* monoclinic Ga6NP3As2 (space group Pm, no. 6): r²SCAN average volume per atom 19.4 Å³ per atom
* tetragonal Au2Al intermetallic (space group I4_1/amd, no. 141): PET-OMAD-S (machine-learned potential) average volume per atom 16.9 Å³ per atom
* rhombohedral Zn2SeTe (space group R3m, no. 160): SevenNet-0+D3(BJ) (machine-learned potential) average volume per atom 25.4 Å³ per atom
* orthorhombic yttrium scandium nitride (YSc2N3) (space group Cmcm, no. 63): r2SCAN+D3(BJ) average volume per atom 14.5 Å³ per atom
* cubic francium potassium aluminum chloride (Fr2KAlCl6) (space group Fm-3m, no. 225): GGA-PBEsol average volume per atom 29.8 Å³ per atom
* orthorhombic TiRu6Al5 intermetallic (space group Cmmm, no. 65): PET-MAD-S 1.6 (machine-learned potential) average volume per atom 13.5 Å³ per atom
* orthorhombic Al4CS4 (space group Cmc2_1, no. 36): GGA-PBEsol average volume per atom 19.6 Å³ per atom
* tetragonal Rh2CoSn intermetallic (space group I4/mmm, no. 139): N12 average volume per atom 14.3 Å³ per atom
* rhombohedral nickel gallium fluoride (NiGaF6) (space group R-3, no. 148): GGA-PBEsol (remark: doubtful) average volume per atom 11.2 Å³ per atom
* monoclinic yttrium oxide (Y2O3) (space group C2/m, no. 12): HSE06 average volume per atom 13.5 Å³ per atom [experiment: Y2O3 (Ia-3): volume = 14.81 Å³/atom (diffraction)]
* CsRbBr2F2 (space group Cmcm): HSE06 average volume per atom 29.8 Å³ per atom
* Sc5P4Se (space group I4/m): GGA-PBEsol average volume per atom 18.4 Å³ per atom
* monoclinic strontium tin lead sulfide (Sr4SnPbS6) (space group C2, no. 5): SCAN+rVV10 average volume per atom 26.8 Å³ per atom
* hexagonal Mg3Y3IrPt2 intermetallic (space group P-62m, no. 189): GGA-PBEsol average volume per atom 20.6 Å³ per atom
* orthorhombic Pt3Cu2In intermetallic (space group Cmmm, no. 65): r²SCAN average volume per atom 14.7 Å³ per atom
* MgCdTaPd9 (space group I4/mmm): r²SCAN average volume per atom 15.5 Å³ per atom
* SnZn2HgS4 (space group P-42m): LDA average volume per atom 23.0 Å³ per atom
* La3GaC (space group C2/m): SevenNet-0 (machine-learned potential) (remark: doubtful: it relaxed to a cell whose proportions differ from the given one's by over 8%) average volume per atom 27.6 Å³ per atom
* triclinic IrLi2Br2Cl4 (space group P-1, no. 2): optPBE-vdW average volume per atom 22.7 Å³ per atom
* triclinic FePdNi2Pt intermetallic (space group P1, no. 1): GGA-PBEsol average volume per atom 12.5 Å³ per atom
* Tl2MnBr2Cl4 (space group I4/mmm): r²SCAN average volume per atom 27.1 Å³ per atom
* monoclinic Nb2La2CaBa3O12 (space group Pm, no. 6): r²SCAN average volume per atom 15.7 Å³ per atom
* monoclinic hafnium zirconium tantalum selenide (HfZrTaSe6) (space group Cm, no. 8): rVV10 average volume per atom 24.7 Å³ per atom
* trigonal Pt7Au2 intermetallic (space group P-31m, no. 162): PET-OMAD-S (machine-learned potential) average volume per atom 15.4 Å³ per atom